Simulation summary

Experimentally, MnGe (P213) has an ordered moment of 1.81 μB (for Mn, in a model of a helix of constant moment, at 1.8 K, by neutron diffraction, on a powder).
Q: What does LDA give for B20 MnGe?
A: The density of states within about 0.2 eV of the Fermi energy is 0.853 states/eV per atom, the spin polarisation of the electronic states near the Fermi level is 5.50 % and the largest atomic spin magnetic moment is 1.856 Bohr magnetons.